DFT results

formula	space group	case	experiment	functional	result
platinum disulphide (PtS$_2$)	P6$_3$mc, no. 186	-	-	PBEsol+SOC	theoretical min. direct gap 0.892 eV
tetragonal Bi$_2$Pd	-	biaxially strained by +2.4% in the (001) plane	-	DFT (LDA)	lowest zone-center optical phonon frequency (negative if imaginary) 45.33 cm⁻¹
potassium metaniobate (KNbO$_3$)	Pm$\bar{3}$m, no. 221	-	-	DFT-PBEsol	ν$_H$ 0.239; longitudinal wave speed c$_L$ in a polycrystal 8.628 km s⁻¹; isotropic aggregate V$_S$ 5.051 km s⁻¹; Debye characteristic temperature from elastic data 715.3 K
high-temperature clinoenstatite (magnesium metasilicate)	C2/c, no. 15	biaxially strained by -3% in the (001) plane	unstrained MgSiO3 (Pbca): volume = 10.41 Å³/atom (diffraction)	rigid-ion Morse (force field)	volume 10.5 A^3/atom
WReSe3Te	P3m1	at 6 GPa	-	rev-vdW-DF2	volume 19.7 A^3/atom
BeS$_3$SeZn$_3$	P3m1, no. 156	-	-	DFT-PBEsol	theoretical min. direct gap 1.939 eV
MgLaLuO4	I4mm	at 3 GPa	-	DFT-r2SCAN	a 3.789 Å; cell length c 12.01 Å; ρ$_{calc}$ 7.746 g/cc; ⟨d$_{NN}$⟩ 2.046 Å; shortest O–neighbor distance in the first coordination shell 1.895 Å; maximum first-shell bond length around oxygen 2.300 Å
elemental lithium (Li)	Fm$\bar{3}$m, no. 225	-	volume = 21.35 Å³/atom (diffraction)	DFT-r2SCAN	volume 21.0 A^3/atom
ZrMoC2	P4/mmm	on the lattice of TaMoC2	-	DFT-r2SCAN	⟨d$_{NN}$⟩ 2.208 Å; average nearest-neighbor distance at the 6-coordinate Zr site 2.209 Å
Y2Sc2GaN5	R3m	-	-	PET-OMat-S (machine-learned potential)	lowest zone-center optical phonon frequency (negative if imaginary) 61.75 cm⁻¹
Al$_2$AsN	P3m1, no. 156	in the unit cell of Al$_2$NP	-	DFT-r2SCAN	near-Fermi-level density of states (DOS, window half-width ≈ 0.4 eV) 0.199 states/eV per atom
CoPdSi$_2$	P2$_1$, no. 4	biaxially strained by +0.8% in the (001) plane	-	DFT-PBE	volume 12.7 A^3/atom
Y$_2$CH$_2$	I$\bar{4}$m2, no. 119	-	-	DFT-r2SCAN	volume 21.7 A^3/atom
CHfN$_2$Zr$_2$	C2/m, no. 12	+1% (001) biaxial strain, out-of-plane dimension fixed	-	DFT-PBEsol	⟨d$_{NN}$⟩ 2.278 Å; shortest Hf–neighbor distance in the first coordination shell 2.257 Å; maximum first-shell bond length around hafnium 2.316 Å
GeMoSi$_7$W$_3$	Amm2, no. 38	-	-	DFT-PBE	formation energy from the elements -0.32 eV atom⁻¹
Al$_2$O$_6$SrTi	R32, no. 155	-	-	MACE-MPA-0+D3(BJ) (machine-learned potential)	volume 10.1 A^3/atom
alpha-pentatantalum trisilicide	-	biaxially strained by +1.6% in the (001) plane	-	DFT-PBEsol	near-Fermi-level density of states (DOS, window half-width ≈ 0.4 eV) 0.373 states/eV per atom; strain energy 10.56 meV atom⁻¹; ⟨σ$_∥$⟩ (tension positive) 6.656 GPa
WMo3O8	Pmm2	-	-	rev-vdW-DF2	theoretical VBM–CBM gap 0.54 eV
Mg3SSeTe	P3m1, No. 156	-	-	GW (G0W0@PBE)	theoretical VBM–CBM gap 2.58 eV
andalusite (Al$_2$O$_5$Si)	-	-	a = 7.799, b = 7.905, c = 5.559 Å (295 K, diffraction, on the paper's own axes), density = 3.16 g/cm³ (andalusite, specific gravity of mineral)	DFT-r2SCAN	a 7.783 Å; b lattice parameter 7.892 Å; cell length c 5.558 Å; ρ$_{calc}$ 3.152 g/cc; ⟨d$_{NN}$⟩ 1.701 Å; minimum nearest-neighbour distance for Al 1.814 Å
L12 TiZn3	Pm-3m	-	-	WC	near-Fermi-level density of states (DOS, window half-width ≈ 0.2 eV) 0.755 states/eV per atom; average Fermi velocity 3.669 10⁵ m/s
cubic cadmium(II) selenide	F$\bar{4}$3m, no. 216	+1.5% (111) biaxial strain, out-of-plane dimension fixed	unstrained CdSe (zincblende, F-43m): band gap = 1.7 eV (300 K)	GW (G0W0@PBE)	theoretical VBM–CBM gap 1.14 eV
S$_3$SeSn$_2$	P3m1, no. 156	-	-	MACE-MPA-0+D3(BJ) (machine-learned potential)	formation energy from the elements -0.51 eV atom⁻¹
CHfInZr	P$\bar{6}$m2, no. 187	-	-	DFT-r2SCAN	volume 18.0 A^3/atom